Computed values

formula & symmetry & system & method & V/N [Å³/atom] & experimental value \\
\hline
Li2InGaTe4 & I-4 & - & PBEsol & 30.8 & - \\
NaIr3B & P6/mmm & - & PET-OMAD-S (machine-learned potential) & 14.0 & - \\
orthorhombic In$_{4}$Cu$_{2}$SbPTe$_{4}$ & C222 & - & r2SCAN+SOC & 30.3 & - \\
trigonal VTaSiC$_{3}$ & P3m1 & - & SCAN+rVV10 & 11.8 & - \\
MgMoN2 & P63/mmc & -1.5% biaxial strain in the (10-10) plane & r²SCAN & 9.4 & unstrained MgMoN2 (P63/mmc): volume = 9.68 Å³/atom (298 K, diffraction) \\
orthorhombic AlPt & Pmmn & - & PET-OMat-S (machine-learned potential) & 15.2 & - \\
cubic AlIr$_{2}$Ti & Fm-3m & - & r²SCAN & 14.3 & - \\
tetragonal Ba$_{2}$SeH$_{2}$ & I4/mmm & -1% biaxial strain in the (100) plane & WC & 23.0 & - \\
Mg6Ga2N & Fm-3m & - & HSE12s & 17.7 & - \\
monoclinic InAlZn$_{4}$Sr$_{2}$Si$_{2}$ & C2 & - & AM05 & 19.9 & - \\
L11 CuPt & R-3m & at 3 GPa & r²SCAN & 13.4 & - \\
hexagonal AgLaAs & P-6m2 & - & r²SCAN & 24.1 & - \\
rhombohedral AgSbTe$_{2}$ & R-3m & - & PBEsol & 27.0 & AgSbTe2 (P4/mmm): volume = 27.91 Å³/atom (293 K, diffraction) \\
Hg3Se2Te & Cm & - & PBEsol & 30.7 & - \\
tetragonal PdLaSi & I4$_{1}$md & - & r2SCAN+SOC & 22.4 & - \\
tetragonal ZnAg$_{2}$SiTe$_{4}$ & I-42m & - & PBEsol & 29.1 & - \\
tetragonal ordered MgIn$_{0.5}$Ga$_{0.5}$ & P4/mmm & - & SG4 & 20.4 & - \\
orthorhombic RhPt & Pmmn & - & LDA & 14.0 & - \\
tetragonal Pt$_{2}$Ta$_{5}$Zr & P-4m2 & - & MACE-MPA-0 (machine-learned potential) & 17.5 & - \\
tetragonal ScCaS$_{2}$ & P4/mmm & - & PET-MAD-S 1.6 (machine-learned potential) & 20.2 & - \\
Li2AlH5 & P4/mmm & - & SevenNet-0 (machine-learned potential) & 10.0 & - \\
tetragonal Al$_{2}$PtMo & P4/mmm & -3% biaxial strain in the (001) plane & rSCAN & 14.4 & - \\
orthorhombic SnInMn & Pmmm & - & HSE06 & 24.5 & - \\
intermetallic W2Mo4RuIr & Pmmm, no. 47 & - & PET-OMAD-S (machine-learned potential) & 15.1 & - \\
orthorhombic In$_{4}$PAsSb$_{2}$ & Pmm2 & - & PBEsol & 30.5 & - \\
tetragonal Bi$_{2}$Pb$_{4}$O & I4/mmm & - & r2SCAN+rVV10 & 28.9 & - \\
Li3NbO4 & I4/mmm & at 4.5 GPa & r²SCAN & 8.6 & Li3NbO4 (C2/m) at ambient pressure: volume = 9.48 Å³/atom (300 K, diffraction) \\
cubic Ag$_{4}$PdCa & F-43m & - & HISS & 19.8 & - \\
monoclinic ReBi$_{2}$CuO$_{6}$ & C2/m & - & PET-OMat-S (machine-learned potential) & 13.7 & - \\
monoclinic Al$_{2}$InAs$_{2}$Sb & Pm & - & PBEsol+D3 & 25.9 & - \\
tetragonal Sn$_{2}$Ru & I4/mcm & +1.6% biaxial strain in the (100) plane & PBEsol & 19.6 & unstrained Sn2Ru (I4/mcm): volume = 19.37 Å³/atom (diffraction) \\
tetragonal CaLi$_{2}$OS & P4/mmm & - & r2SCAN+D4 & 14.4 & - \\